{"compound": "Ti5Sn3", "space_group": "P63/mcm", "method": "MACE-MPA-0 (machine-learned potential)", "heat of formation [eV per atom]": -0.35}
{"compound": "PtAu2NiSi4", "space_group": "Pm", "method": "DFT (PBE)", "average distance from the Au site to its 10 nearest neighbors [Å]": 2.920}
{"compound": "PbBi2TiO6", "space_group": "R3", "system": "ε_biax = +2% in the (0001) plane", "method": "DFT (PBEsol)", "lowest ω_opt(Γ) (< 0 if imaginary) [1/cm]": 77.20, "mean clamped-ion dielectric constant": 7.736, "polarization-averaged long-wavelength refractive index": 2.781, "birefringence (ne − no)": -0.241}
{"compound": "Ti4CoAl7", "space_group": "Imm2", "system": "ε_biax = -1.5% in the (001) plane", "method": "EAM (force field)", "strain energy per atom [meV/atom]": 2.335, "mean in-plane normal stress in the tension-positive convention [GPa]": -1.554}
{"compound": "Mg2Zn3O5", "space_group": "Imm2", "system": "+3% biaxial strain in the (010) plane", "method": "SevenNet-0 (machine-learned potential)", "average volume per atom [Å^3/atom]": 12.8}
{"compound": "TaW3Si8", "space_group": "Immm", "method": "r2SCAN meta-GGA", "calculated density [g/cm³]": 9.684, "mean nearest-neighbor separation [Å]": 2.621, "cell parameter a [Å]": 4.560, "unit-cell edge length b [Å]": 7.887, "cell length c [Å]": 9.127, "average distance from the Ta site to its 10 nearest neighbors [Å]": 2.636}
{"compound": "hafnium(IV) telluride", "space_group": "P-3m1", "method": "rev-vdW-DF2", "density of states within about 0.2 eV of the Fermi energy [states/eV per atom]": 0.238, "avg. Fermi velocity vF [10⁵ m/s]": 4.117}
{"compound": "PbSi3C2Ge2", "space_group": "Cmm2", "method": "PET-OMAD-S (machine-learned potential)", "average volume per atom [Å^3/atom]": 16.9}
{"compound": "ZrTiGe2", "space_group": "Pmmn", "method": "rSCAN", "density of states within about 0.2 eV of the Fermi energy [states/eV per atom]": 0.358}
{"compound": "B1 zinc(II) oxide", "method": "DFT-LDA", "electron effective mass m* [m_0]": 0.21, "experiment": "ZnO (P63mc): electron mass = 0.26 m_e (average over directions if wurtzite)"}
{"compound": "In3GaP4", "space_group": "R3m", "system": "-1.5% uniaxial strain along [0001]", "method": "MACE-MPA-0 (machine-learned potential)", "strain energy per atom [meV/atom]": 1.869, "uniaxial tensile stress (negative in compression) [GPa]": -1.574}
{"compound": "BaPbZr2O6", "space_group": "P4/mmm", "method": "DFT (PBEsol)", "cell parameter a [Å]": 4.164, "cell length c [Å]": 8.323, "calculated density [g/cm³]": 7.168, "mean nearest-neighbor separation [Å]": 2.249, "minimum first-shell distance around Zr [Å]": 2.060, "longest Zr bond length in the first coordination shell [Å]": 2.101}
{"compound": "Cs6Ba3FeSb4", "space_group": "P63/mmc", "method": "DFT (PBE)", "net spin moment [μ_B/atom]": 0.15}
{"compound": "NbW3Se5Te3", "space_group": "Cm", "system": "+3% (100) biaxial strain, out-of-plane dimension fixed", "method": "PBE+D3(BJ)", "remark": "doubtful", "density of states within about 0.4 eV of the Fermi energy [states/eV per atom]": 0.286}
{"compound": "LN", "space_group": "P21/c", "system": "+3% [010] uniaxial strain, lateral dimensions fixed", "method": "DFT (PBEsol)", "remark": "doubtful", "harmonic average of the effective mass of holes over crystal directions [m_0]": 4.308}
{"compound": "TiFe", "space_group": "Pm-3m", "method": "PET-OMat-S (machine-learned potential)", "heat of formation [eV per atom]": -0.42, "experiment": "formation enthalpy = -45 kJ/mol, or -0.2332 eV/atom (298 K, solution calorimetry in liquid Al)"}